DFT results

crystal, theory, volume per atom [A^3/atom], experiment
leningradite V2Cu3PbO8Cl2, r2SCAN, 14.4, volume = 14.53 Å³/atom (diffraction)